Computed values

## Sc5Cd4 (space group P63/mcm)
DFT (r2SCAN) results
computed band gap: 0.00 eV

## AgScSe2 (space group R3m)
r²SCAN+rVV10 results
computed band gap: 1.10 eV

## rhombohedral Li7TaO6 (space group R3, no. 146)
TASK results
computed band gap: 5.74 eV

## orthorhombic BaAu2SnS4 (space group C2221, no. 20)
hybrid DFT (HSE06) results
computed band gap: 1.48 eV

## cubic BaMg15C8 (space group F-43m, no. 216)
r²SCANh results
computed band gap: 1.38 eV

## cubic AlMo4Se8 (space group F-43m, no. 216)
hybrid DFT (HSE06) results
computed band gap: 0.90 eV

## orthorhombic GeSe (germanium monoselenide) (space group Cmcm, no. 63)
hybrid DFT (HSE06) results
computed band gap: 0.00 eV
observed: GeSe (Pnma): band gap = 1.0 eV (single crystal, optical absorption)

## trigonal Na3BrCl2 (space group P-3m1, no. 164)
hybrid DFT (HSE06) results
computed band gap: 5.53 eV

## rhombohedral Ca8Pt7TiF48 (space group R-3, no. 148)
r²SCAN0 results
computed band gap: 6.31 eV

## merwinite (tricalcium magnesium disilicate)
hybrid DFT (HSE06) results
computed band gap: 6.81 eV

## monoclinic Y3Cu4W8SbO32 (space group C2, no. 5)
hybrid DFT (HSE06) results
computed band gap: 2.36 eV

## tetragonal germanium(IV) sulfide (space group I-42d, no. 122)
hybrid DFT (HSE06) results
computed band gap: 3.55 eV
observed: GeS2 (phase not stated): band gap = 3.4 eV

## orthorhombic Ca2CdTe3 (space group Pnma, no. 62)
hybrid DFT (HSE06) results
computed band gap: 2.32 eV

## glaserite-type K3ScV2O8
DD-r²SCANH results
computed band gap: 6.18 eV

## hexagonal LaNiI (space group P63/mmc, no. 194)
hybrid DFT (HSE06) results
computed band gap: 0.00 eV

## Sr9Pb3O2 (space group P-3m1)
hybrid DFT (HSE06) results
computed band gap: 0.33 eV

## rhombohedral Ba2PrSbO6 (space group R-3, no. 148)
DFT (r2SCAN) results
remark: 4f levels left out
computed band gap: 4.73 eV

## TlBiTe2 (space group R-3m)
hybrid DFT (HSE06) results
computed band gap: 0.76 eV

## tetragonal Al2TeSe2 (space group I41md, no. 109)
G0W0 with spin-orbit coupling results
computed band gap: 4.01 eV

## orthorhombic HfZr2N2 (space group Immm, no. 71)
hybrid DFT (HSE06) results
computed band gap: 0.00 eV

## orthorhombic LuAlO3 (lutetium orthoaluminate) (space group Pnma, no. 62)
DD-RSH-CAM with spin-orbit coupling results
computed band gap: 9.05 eV

## half-Heusler titanium nickel stannide
DFT (r2SCAN) results
computed band gap: 0.55 eV

## monoclinic Ba7ScTa16O48 (space group Cm, no. 8)
B3LYP results
computed band gap: 1.78 eV

## calcium ferrite-type magnesium aluminum oxide (space group Pnma, no. 62)
hybrid DFT (HSE06) results
computed band gap: 7.14 eV

## α-trisilicon tetranitride (space group P31c, no. 159)
hybrid DFT (HSE06) results
computed band gap: 6.14 eV
observed: optical gap = 5.6 eV (powder, diffuse reflectance edge)

## rhombohedral Cu2TeCl2 (space group R3, no. 146)
hybrid DFT (HSE06) results
computed band gap: 1.29 eV

## alpha-BaCu2S2
HSE06+D3 results
computed band gap: 1.98 eV
observed: band gap = 2.3 eV (α)

## monoclinic C12N2F10 (space group C2/c, no. 15)
hybrid DFT (HSE06) results
computed band gap: 2.83 eV

## triclinic Ag18Bi5RhSe18 (space group P1, no. 1)
HSEsol results
computed band gap: 0.96 eV

## rhombohedral ordered CuGa0.125Al0.875O2 (space group R-3m, no. 166)
B3LYP results
computed band gap: 3.67 eV

## SrSiTeO6 (space group P312)
hybrid DFT (HSE06) results
computed band gap: 5.42 eV

## monoclinic Ga2Si2O7 (space group P21/c, no. 14)
G0W0 with spin-orbit coupling results
computed band gap: 7.06 eV